DFT results

formula  symmetry  system  observed  theory  remark  result
Al6As5Sb  R3  P_{Sb}, site fraction 1/4  -  r2SCAN+D3(BJ)  -  computed widest gap near the Fermi level 1.929 eV; computed gap between filled and empty levels 1.929 eV
Li4Sr3Si2N6  C2/m  neutral Sr vacancy (16-fold site), 45-atom cell  -  DFT-HSE06  -  computed widest gap near the Fermi level 2.740 eV; computed gap between filled and empty levels 0.373 eV; net spin moment of the cell 2 μB; largest spin moment on one atom 0.264 μB
ScAlN2  Pm  neutral Al vacancy (site 4 of 4), 32-atom cell  -  DFT-HSE06  -  computed widest gap near the Fermi level 1.501 eV; computed gap between filled and empty levels 0.404 eV; net spin moment of the cell 3 μB; largest spin moment on one atom 0.617 μB
tetragonal barium molybdate(VI)  -  -  band gap = 4.43 eV (Urbach fit of absorption edge)  DFT-HSE06  -  computed widest gap near the Fermi level 5.585 eV; computed gap between filled and empty levels 5.585 eV
Cd3Zn3S4Te2  P3m1  neutral Te-on-S antisite (site 2 of 4), 36-atom cell  -  HSE12s  -  computed widest gap near the Fermi level 1.452 eV; computed gap between filled and empty levels 1.452 eV
Sb4SSeTe4  R3m  O substituting for S, 1 in 4  -  r2SCAN0  -  computed widest gap near the Fermi level 0.758 eV; computed gap between filled and empty levels 0.758 eV
selenious anhydride (SeO2)  Pmc21  Bi_{Se} (site 2 of 2), site fraction 1/8  -  HSE06+D3(BJ)  doubtful  computed widest gap near the Fermi level 2.196 eV
GaAl2As2Sb  Imm2  -  -  M11  -  computed widest gap near the Fermi level 6.013 eV; computed gap between filled and empty levels 6.013 eV
ordered In0.75Al0.25As0.5Sb0.5  Pm  -  -  DFT-HSE06  -  computed widest gap near the Fermi level 0.247 eV; computed gap between filled and empty levels 0.247 eV
PbCaSr  Pnma  -  -  DFT-r2SCAN  -  computed widest gap near the Fermi level 0.600 eV; computed gap between filled and empty levels 0.600 eV
ordered Hf0.75Ti0.25S1.75Se0.25  Cm  neutral Se_{S} (site 3 of 7), 36-atom supercell  -  HSE06+D3(BJ)  -  computed widest gap near the Fermi level 1.197 eV; computed gap between filled and empty levels 1.197 eV
orthorhombic calcium titanium trioxide  -  In_{Ca}, site fraction 1/8  undoped CaTiO3 (orthorhombic, Pnma): band gap = 3.6 eV  DFT-r2SCAN  -  computed widest gap near the Fermi level 3.020 eV; computed gap between filled and empty levels 0.000 eV
InCuMg2S4  I-42m  -  -  DFT-HSE06  -  computed widest gap near the Fermi level 2.447 eV; computed gap between filled and empty levels 2.447 eV
caesium dihydrogen arsenate (CsH2AsO4)  Fdd2  S_{O} (site 1 of 2), site fraction 1/16  -  DFT-HSE06  -  computed widest gap near the Fermi level 5.050 eV; computed gap between filled and empty levels 5.050 eV
SnLa2O5  Pbam  S_{O} (next to 4 La), site fraction 1/20  -  vdW-DF-cx  -  computed widest gap near the Fermi level 1.486 eV; computed gap between filled and empty levels 1.486 eV
silver tetracyanoborate (AgBC4N4)  P-43m  -  -  r2SCANh  -  computed widest gap near the Fermi level 5.611 eV; computed gap between filled and empty levels 5.611 eV
Cu2CdGeS2Se2  C2  -  -  DD-r2SCANH+SOC  -  computed widest gap near the Fermi level 1.101 eV; computed gap between filled and empty levels 1.101 eV
Zn6S2SeTe3  Cm  neutral S_{i}, 36-atom supercell  -  DFT-PBEsol  -  computed widest gap near the Fermi level 0.920 eV; computed gap between filled and empty levels 0.920 eV
aluminum(III) oxide (Al2O3)  Cm  neutral V_{O} (2-fold site), 30-atom supercell  undoped Al2O3 (phase not stated): band gap = 8.8 eV (direct)  evGW0@r2SCAN  -  computed widest gap near the Fermi level 6.646 eV; computed gap between filled and empty levels 6.646 eV
BiInO4  Cmmm  S_{O} (next to 2 Bi and 1 In), site fraction 1/16  -  EV93  -  computed widest gap near the Fermi level 1.417 eV
AlHgSCl  P3m1  In_{Hg}, site fraction 1/9  -  HSE06+D3(BJ)  -  computed widest gap near the Fermi level 1.606 eV; computed gap between filled and empty levels 0.000 eV
clinopyroxene InNaGe2O6  -  N_{O} (2-fold site), site fraction 1/24  -  DFT (LDA)  doubtful  computed widest gap near the Fermi level 1.333 eV
Pb6S3Se2Te  P-3m1  neutral Te_{Se}, 36-atom supercell  -  DFT-HSE06  -  computed widest gap near the Fermi level 0.759 eV; computed gap between filled and empty levels 0.759 eV
MnMg3O4  Cmmm  neutral V_{Mn}, 32-atom supercell  -  HISS  doubtful  computed widest gap near the Fermi level 2.231 eV
Zn2HgS2Te  P3m1  Se_{S} (site 2 of 4), 6.25% Se doping  -  DFT-HSE06  doubtful: the cells may differ in a second way, such as a distortion that only some of them made, so their differences needn't come from the stated change  computed widest gap near the Fermi level 0.298 eV; computed gap between filled and empty levels 0.298 eV
Ni3Se4O10Cl2  C2/m  Bi_{Se}, site fraction 1/8  -  DFT-HSE06  not the ground state  computed widest gap near the Fermi level 1.438 eV; computed gap between filled and empty levels 1.008 eV; net spin moment of the cell 11 μB; largest spin moment on one atom 1.744 μB
inverse perovskite rubidium auride oxide  -  Ag_{Au}, site fraction 1/7  -  DFT-r2SCAN  -  computed widest gap near the Fermi level 0.300 eV; computed gap between filled and empty levels 0.300 eV
CaZnO2  Pnma  Ag substituting for Ca, 1 in 8  -  DFT-HSE06  -  computed widest gap near the Fermi level 1.579 eV; computed gap between filled and empty levels 1.459 eV; net spin moment of the cell 1 μB; largest spin moment on one atom 0.428 μB
BiMg2PO6  Cmcm  Se_{O} (4-fold site), site fraction 1/24  -  DFT-PBEsol  -  computed widest gap near the Fermi level 2.594 eV; computed gap between filled and empty levels 2.594 eV
WSnAl2O8  Cm  neutral Al_{i}, 36-atom supercell  -  DFT-PBEsol  doubtful  computed widest gap near the Fermi level 1.189 eV; computed gap between filled and empty levels 0.222 eV
ilmenite-type nickel titanium trioxide  -  Ba_{Ti}, site fraction 1/8  -  RS-DDH  not the ground state; doubtful  computed widest gap near the Fermi level 1.098 eV
Pt3PdS4  P42/m  P_{S}, site fraction 1/16  -  DFT (LDA)  -  computed widest gap near the Fermi level 0.303 eV; computed gap between filled and empty levels 0.000 eV